Compound	Space group	Case	Theory	Remark	Theoretical band gap [eV]	expt.
ScGaN2	P3m1	-	GW (G₀W₀@PBEsol)	-	3.1	-
WSiC2	P-4m2	on the lattice of TiSiC2	r2SCAN	-	0.0	-
BaAlGeH	P3m1	-	SCAN	-	0.9	-
Al1 B1 N2	#160	-	GW (G₀W₀@PBE)	-	4.6	-
TaMo2N3	P-62m	-	r2SCAN	-	0.0	-
calcite (calcium carbonate)	-	under uniaxial strain of -1.5% in the [0001] direction	LDA	-	5.0	-
NaCl-type barium monoselenide	-	under uniaxial strain of -3% in the [111] direction	GLLB-SC	-	3.8	unstrained BaSe (Fm-3m): band gap = 3.58 eV
cassiterite (tin(IV) oxide)	-	-	PBE	-	1.0	band gap = 3.5 eV (n-type electrode)
aluminium arsenide (AlAs)	-	-	HSE06@PBE	-	2.1	band gap = 2.2 eV (298 K)
antifluorite dilithium telluride	#225	under uniaxial strain of +1.2% in the [111] direction	PBE	-	2.5	-
magnesium monoxide (MgO)	-	-	HSE06@PBE	-	6.5	band gap = 7.83 eV
Ni3Ti2S2	R-3m	-	r2SCAN	-	0.0	-
Hf1 N2 Ta1	#164	-	AM05	-	0.0	-
w-boron nitride	-	P = 3 GPa	GW (G₀W₀@PBE)	-	6.7	BN (hexagonal, P63/mmc) at ambient pressure: band gap = 6.4 eV (approximate)
Al1 Mo3 Ru2	#123	same cell size and shape as Ta3Ru2Al	vdW-DF-C09	-	0.0	-
MgZnO2	P-6m2	+1% biaxial strain in the (0001) plane	GW (G₀W₀@PBE)	-	2.9	Mg0.5Zn0.5O (alloy): band gap = 4.5 eV (film)
Ge1 Sb1 Ti1	#129	-	rev-vdW-DF2	-	0.0	-
α-lithium metaaluminate	#166	-	RPBE	-	6.5	-
B1 Ga1 P2	#156	-	GW (G₀W₀@PBE)	-	1.0	-
LaBi2O4Cl	P4/mmm	-	optB88-vdW	doubtful: the cell isn't fully relaxed	1.1	LaBi2O4Cl (P21/c): band gap = 2.79 eV (powder, optical absorption edge)
zinc-blende boron monophosphide	#216	uniaxial [110] strain of -1.5%, laterally clamped	HSE06	-	2.0	unstrained BP (F-43m): band gap = 2.0 eV (300 K)
Hg1 Mg1 Te3 Zn1	#156	-	HSE06@PBE	-	1.2	-
rock-salt calcium monoselenide	-	under uniaxial strain of +3% in the [001] direction	HSE06	-	3.0	unstrained CaSe (NaCl structure, Fm-3m): band gap = 3.85 eV (2 K, indirect, X-Gamma)
rhombohedral elemental antimony	-	P = 2 GPa	PBEsol+D3	-	0.0	Sb (amorphous) at ambient pressure: band gap = 0.1 eV
defect chalcopyrite cadmium selenogallate	#82	-	PBEsol+D3	-	1.5	band gap = 2.43 eV
cubic BaF2	Fm-3m	-	HSE06@PBE	-	9.0	band gap = 10.5 eV
cubic trilithium antimonide	-	-	r2SCAN	-	1.2	band gap = 1.25 eV (β)
rock-salt CaS	Fm-3m	-	GW (G₀W₀@PBE)	-	4.0	band gap = 4.41 eV
digold sulfide (Au2S)	#224	+1% isotropic strain within the (001) plane	PBEsol	-	1.8	-
Li2CuSb	F-43m	+2% uniaxial strain along [111], other dimensions held	PBE0	-	1.4	-
rock-salt MgS	Fm-3m	at 5 GPa	HSE06@PBE	-	4.0	-
TiP-type zirconium monoarsenide	#194	-	PBEsol	-	0.0	band gap = 0 eV (metallic, no gap)